compound	symmetry	case	measured	method	remark	result
rhombohedral Cs1 La1 S2	R-3m	(0001) biaxial strain, ε = +3%	-	DFT-PBE	-	strain energy 12.88 meV per atom; mean biaxial stress (tension positive) 2.153 GPa
RuCo2Cu	Cm	+3% biaxial strain in the (100) plane	-	DFT (r2SCAN)	-	density of electronic states g(E) within roughly 0.2 eV on either side of the Fermi level 0.807 states/eV per atom; average v_F 3.171 10⁵ m/s; spin polarisation near the Fermi level -29.38 %; maximum site-projected spin moment 2.033 Bohr magnetons
monoclinic B1 Co1 Mn1 O4	P21/c	-	-	PBE+U	-	magnetic moment per atom 0.00 μ_B/atom
monoclinic ordered Sc0.625Al0.375N	Pm	(001) biaxial strain, ε = -2.4%	-	DFT-PBE	-	strain energy 20.48 meV per atom; mean biaxial stress (tension positive) -13.46 GPa
SnGeTe2	R-3m	+2% biaxial strain in the (11-20) plane	-	MACE-MPA-0 (machine-learned potential)	-	strain energy 6.003 meV per atom; mean biaxial stress (tension positive) 1.582 GPa
orthorhombic ZnTiO3 (zinc metatitanate)	Pna21	(001) biaxial strain, ε = +1.5%	-	PET-OMat-S+D3(BJ) (machine-learned potential)	-	lowest q = 0 optical phonon frequency ν_opt (minus sign if imaginary) 60.31 cm⁻¹
t-zirconium(IV) oxide	-	-	band gap = 5.8 eV (tetragonal)	RPBE	-	calculated band gap 3.96 eV
tetragonal O7 Pb3 Ru2	I4/mmm	-	-	LAK	doubtful	maximum site-projected spin moment 1.401 Bohr magnetons
orthorhombic N2 Ta1 W1	Pmm2	(010) biaxial strain, ε = +1%	-	PET-OMat-S (machine-learned potential)	-	lowest q = 0 optical phonon frequency ν_opt (minus sign if imaginary) 141.0 cm⁻¹
orthorhombic ordered GaP0.25As0.75	Pmm2	-	-	DFT-PBE	-	density ρ 4.831 g/cc; nearest-neighbor distance averaged over all atoms 2.439 Å; length of lattice vector a 4.023 Å; b 8.050 Å; c-axis lattice parameter 5.674 Å; mean bond length between the Ga site and its 4 nearest neighbours 2.462 Å
monoclinic La1 O7 Si2 Y1	C2	-	-	DFT-PBE	doubtful	harmonic mean of the directional hole effective masses 2.342 m_e
BiSbSeTe2	-	sheet, +4% biaxial strain in its plane	-	DFT-PBEsol	-	calculated min. direct gap 0.868 eV
rhombohedral ScAlO3 (scandium orthoaluminate)	R-3c	-	ScAlO3 (Pnma): volume = 9.30 Å³/atom (293 K, diffraction)	MACE-MPA-0 (machine-learned potential)	-	volume 9.6 Å³ per atom
orthorhombic Ag1 Na1 Te1	Pnma	under 8 GPa	-	DFT-PBE	-	electron effective mass 0.11 m_e
cubic Ba2 O6 Sn1 Zr1	Fm-3m	using the Sr2ZrSnO6 cell parameters	unstrained BaZr0.5Sn0.5O3 (alloy, Pm-3m): band gap = 4.2 eV (UV-vis diffuse reflectance at room temperature)	DFT (r2SCAN)	-	calculated band gap 5.33 eV
TaHfSe4	P-6m2	-	-	vdW-DF-cx	-	density of electronic states g(E) within roughly 0.2 eV on either side of the Fermi level 0.530 states/eV per atom
tetragonal F1 Ni1 P1 Sn1	P4/mmm	-	-	TPSS	-	density of electronic states g(E) within roughly 0.2 eV on either side of the Fermi level 1.023 states/eV per atom; average v_F 2.336 10⁵ m/s; spin polarisation near the Fermi level -80.74 %; maximum site-projected spin moment 0.770 Bohr magnetons
trigonal ordered Ga0.75Al0.25N	P3m1	+1% biaxial (0001) strain at constant perpendicular cell length	Ga0.75Al0.25N (alloy, P63mc): band gap = 3.95 eV (film, 106 nm, 300 K, spectroscopic ellipsometry)	GW (G0W0@PBEsol)	-	calculated min. direct gap 3.666 eV
h-boron nitride	P63/mmc	(0001) biaxial strain, ε = +1.2%	unstrained BN (P63/mmc): volume = 9.04 Å³/atom (diffraction)	rVV10	-	volume 9.4 Å³ per atom
rock salt mercury(II) telluride	Fm-3m	-	HgTe (zincblende, F-43m): band gap = 0.0 eV (298 K, zero-gap, direct)	PBEsol+SOC	-	calculated band gap 0.00 eV
rhombohedral lanthanum iron oxide	-	nonmagnetic calculation	-	SCAN	-	calculated band gap 0.00 eV
hexagonal Co1 Nb1 Si1	P-62m	strained +3.38% in shear between [0001] and [1-100]	-	PET-OMat-S (machine-learned potential)	-	strain energy 6.393 meV per atom; shearing stress 4.484 GPa
MoO2Br2 (molybdenum dioxydibromide)	-	2D slab, ε_biax = +1% in plane	-	HSE06@PBE	-	calculated band gap 2.85 eV
monoclinic Au1 Cl4 Ga1	C2/m	under 0.5 GPa	-	PBE+D3(BJ)	-	volume 22.7 Å³ per atom